Nb8BC3 (C2/m)
functional: r2SCAN
theoretical electronic band gap: 0.00 eV

NiAs-type BaO (P63/mmc), (10-10) surface, 16.2 Å film
functional: HSE06
theoretical electronic band gap: 1.75 eV
expt.: bulk BaO (rocksalt, Fm-3m): band gap = 4.0 eV

francium niobium bromide Fr₂NbBr₆ (No. 225), (110) face, 11.4 Å film
functional: HSE06
theoretical electronic band gap: 0.00 eV

calcium stannate (CaSnO₃) (No. 63)
functional: r2SCAN
theoretical electronic band gap: 3.33 eV
expt.: CaSnO3 (Pnma): optical gap = 4.44 eV (at an unstated temperature)

intermetallic Ti₄MoBi(100) surface (No. 12), 14.3 Å film
functional: r2SCAN+SOC
theoretical electronic band gap: 0.00 eV

Hf3Zn2In (P4/mmm)
functional: LDA
theoretical electronic band gap: 0.00 eV

potassium aluminum telluride KAlTe₂ (No. 15)
functional: MGGAC
theoretical electronic band gap: 3.12 eV

LiAlSe2 (Pna21), (010) surface, 8.3 Å film
functional: optB88-vdW
theoretical electronic band gap: 3.09 eV
expt.: bulk LiAlSe2 (Pna21): band gap = 3.6 eV (powder, optical band gap)

ordered In₀.₂₅Al₀.₇₅As₀.₇₅Sb₀.₂₅(010) surface (No. 8), 10.4 Å film
functional: HSE06
theoretical electronic band gap: 1.38 eV

intermetallic YHfCu₄(110) surface (No. 123), 9.4 Å film
functional: HSE06
theoretical electronic band gap: 0.00 eV

O1 Se1 Zn2 (No. 122)
functional: r2SCAN
theoretical electronic band gap: 1.15 eV

ordered Rb₀.₅K₀.₅ClF₆ (No. 148)
functional: DD-RSH-CAM
theoretical electronic band gap: 6.88 eV

As1 Bi1 Ga2(110) surface (No. 122), 19.1 Å film
functional: r2SCAN
theoretical electronic band gap: 0.40 eV

tin disulfide (SnS₂) (No. 122)
functional: sX-LDA
theoretical electronic band gap: 2.64 eV
expt.: SnS2 (2H polytype, hexagonal layered, P-3m1): band gap = 2.48 eV (single crystal, 0 K, FTIR optical absorption)

intermetallic TaW₅(100) surface (No. 12), 9.5 Å film
functional: HSE06
theoretical electronic band gap: 0.00 eV

intermetallic FeMnCo₂Ni₈ (No. 162)
functional: LDA
theoretical electronic band gap: 0.00 eV

Au2Ag (Cmcm), (100) surface, 8.2 Å film
functional: HSE06
theoretical electronic band gap: 0.00 eV

iron zirconium silicide Fe₂Zr₃Si₄, film with its surfaces parallel to the (010) planes, about 8 Å thick (on the ordered crystal's own axes)
functional: HISS
theoretical electronic band gap: 0.00 eV

Br1 Rh1 Te1 (No. 156)
functional: HSE06+D3(BJ)
theoretical electronic band gap: 1.40 eV

KTO (KTaO₃) (No. 15), (001) face, 10.5 Å film
functional: HSE06
theoretical electronic band gap: 5.27 eV
expt.: bulk KTaO3 (Pm-3m): band gap = 3.6 eV (powder, diffuse reflectance absorption spectroscopy)

thallium mercury tin telluride Tl₂HgSnTe₄ (No. 121), (100) face, 8.4 Å film
functional: HSE06
theoretical electronic band gap: 1.66 eV

Sr3Ga2As4 (C2/m)
functional: HSE06
remark: doubtful
theoretical electronic band gap: 0.29 eV

barium metavanadate (BaV₂O₆) (No. 14), (010) face, 5.3 Å film
functional: LDA+U
theoretical electronic band gap: 2.74 eV

yttrium indium selenide YInSe₃ (No. 11), (100) face, 20.9 Å film
functional: r2SCAN
theoretical electronic band gap: 1.98 eV

tungsten diarsenide (WAs₂) (No. 12), (010) face, 4.9 Å film
functional: HSE06
theoretical electronic band gap: 0.00 eV

MgGaAlSe2TeS (P1)
functional: PBEsol
theoretical electronic band gap: 1.93 eV

germania (GeO₂), film with its surfaces parallel to the (001) planes, about 10 Å thick, with S for the outermost O
functional: HISS
theoretical electronic band gap: 1.45 eV

potassium platinum antimonide K₂PtSb₂ (No. 63)
functional: r2SCAN
theoretical electronic band gap: 0.61 eV

ordered Zr₀.₂₅Ti₀.₇₅Te₃ (No. 8)
functional: HSEsol
theoretical electronic band gap: 0.00 eV

orthorhombic CaTiO3 (Pnma), (001) surface, 5.3 Å film
functional: HSEsol
theoretical electronic band gap: 4.50 eV
expt.: bulk CaTiO3 (perovskite, Pnma): band gap = 3.5 eV (approximate)

NbPtAu (Cmcm), (001) surface, 6.9 Å film
functional: PBEsol
theoretical electronic band gap: 0.00 eV

intermetallic Ca₃Ni₂Sn₄(010) surface (No. 12), 4.6 Å film
functional: HSE06
theoretical electronic band gap: 0.00 eV